r²SCANh run on CdHgCl₄ in No. 115 finished: calculated smallest direct gap = 3.086 eV
WC run on InAl3P4 in R3m, -0.75% biaxial strain in the (10-10) plane finished: hole mass (harmonic mean over directions) = 0.350 m_e, energy relative to the unstrained cell = 1.181 meV/atom, mean in-plane stress, positive in tension = -1.164 GPa
r²SCAN+rVV10 run on Sn₂SeO₃ in No. 166 (remark: doubtful) finished: hole mass (harmonic mean over directions) = 2.121 m_e
SevenNet-l3i5 (machine-learned potential) run on Co2Pt3Si10 in I4/mmm, -1.2% biaxial strain in the (001) plane finished: energy relative to the unstrained cell = 1.491 meV/atom, mean in-plane stress, positive in tension = -1.371 GPa
LDA run on In₃P₂As in No. 156 finished: calculated band gap = 0.16 eV
r2SCAN run on Ga₂PSb in No. 160 (remark: doubtful) finished: density of states within about 0.2 eV of the Fermi level = 0.025 states/eV per atom
WC run on TiNbAlC in P-3m1, P-3m1 order with 17% unlike pairs (remark: doubtful: it includes the strain energy of another functional's geometry) finished: energy relative to the P-3m1 order with 0% unlike pairs = -8.076 meV/atom
HSE06@PBE run on GeS (germanium monosulfide), sheet, isotropic in-plane strain of +3% finished: electron affinity = 3.00 eV
r2SCAN run on IrV₃O₈ in No. 12 finished: mean distance from the Ir site to its 6 nearest neighbours = 1.994 Å
rSCAN run on strontiofluorite (strontium fluoride), (110) in-plane biaxial strain of -1.2% finished: calculated band gap = 7.62 eV
PET-OMAD-S (machine-learned potential) run on Ta₆PbSn in No. 200 finished: bulk modulus = 177 GPa
SevenNet-0 (machine-learned potential) run on NaHSn₂O₅ in No. 8 finished: volume = 13.7 Å³/atom
revPBE run on RuPdPtNi in Pmmm, on the lattice of RuCoPtNi finished: net moment = 0.00 μB/atom
SevenNet-0 (machine-learned potential) run on SrZn₂Ge₂ in No. 139, (001) in-plane biaxial strain of +1% finished: energy relative to the unstrained cell = 0.632 meV/atom, mean in-plane stress, positive in tension = 0.474 GPa
PET-MAD-S 1.6 (machine-learned potential) run on Pb3In5 in C222 (remark: without LO-TO splitting) finished: top optical phonon = 125 cm-1
LDA run on InAl₄P₅ in No. 160, [0001] axis strained uniaxially by -3% finished: hole mass (harmonic mean over directions) = 0.367 m_e
PBEsol run on L10 NiFe in P4/mmm, -2.4% biaxial strain in the (001) plane finished: net moment = 1.52 μB/atom; vs experimental value: unstrained Fe0.5Ni0.5 (alloy, Fm-3m): saturation moment per atom 1.69 μB (experimental value quoted from Swartzendruber et al.)
PBEsol run on MgZn₂O₃ in No. 164 finished: volume = 9.6 Å³/atom
r2SCAN run on cubic perovskite BaRuO3 in Pm-3m, at 6 GPa finished: net moment = 0.43 μB/atom; vs experimental value: BaRuO3 (3C cubic perovskite, Pm-3m) at ambient pressure: saturation moment per atom 0.16 μB
PBE+U run on LaCrO₃ (lanthanum chromium oxide) in No. 62, ferromagnetic (010) planes stacked antiferromagnetically finished: net moment = 0.00 μB/atom
PET-OMat-S+D3(BJ) (machine-learned potential) run on tetragonal hafnium dioxide finished: elastic constant C44 = 26.60 GPa, Poisson's ratio (Hill average) = 0.330; vs experimental value: HfO2 (phase not stated): Poisson's ratio 0.2
PBEsol run on ilmenite-type manganese metastannate in No. 148 finished: lattice constant a = 5.358 Å, lattice constant c = 14.44 Å, density = 6.153 g/cm³, mean distance to the nearest neighbour = 2.061 Å, shortest distance from Mn to its first shell of neighbours = 2.102 Å, longest distance from Mn to its first shell of neighbours = 2.315 Å; vs experimental value: a = 5.359, c = 14.505 Å (diffraction)
PBE run on PbTaO₃ in No. 221 finished: volume = 13.6 Å³/atom
r2SCAN run on Pt₂Pd₂GeSi in No. 8, [010] axis strained uniaxially by +1.2% finished: longest distance from Pd to its first shell of neighbours = 3.083 Å, mean transverse strain = -0.497 %
r2SCAN run on CaMg₂Bi₂ in No. 164, uniaxially strained by +3% along [0001], zero transverse strain finished: calculated smallest direct gap = 1.037 eV
PET-MAD-S 1.6 (machine-learned potential) run on HfTi₂Nb₂N₅ in No. 166 finished: lowest optical phonon at the zone centre (negative if imaginary) = 90.58 cm⁻¹
PBEsol run on Pb2SSe in R-3m finished: volume = 26.9 Å³/atom
revPBE run on rock-salt CdS in Fm-3m finished: bulk modulus = 79 GPa; vs experimental value: CdS (P63mc): bulk modulus 59 GPa
PET-OMat-S (machine-learned potential) run on SrVAs₂ in No. 14 finished: shear modulus (Hill average) = 8.84 GPa, Young's modulus (Hill average) = 24.55 GPa, Poisson's ratio (Hill average) = 0.389, longitudinal speed of sound in a polycrystal = 3.333 km/s, transverse speed of sound in a polycrystal = 1.421 km/s, elastic Debye temperature = 158.7 K
HSE06@PBE run on Ga3PAs2 in P3m1, +2.25% shear strain between [1-100] and [0001] finished: calculated band gap = 1.56 eV
PBEsol run on cubic perovskite cesium cadmium fluoride finished: lowest optical phonon at the zone centre (negative if imaginary) = 77.25 cm⁻¹, mean electronic relative permittivity = 2.684
PBE run on Mg₇Se₂Te₅ in No. 160 finished: volume = 32.2 Å³/atom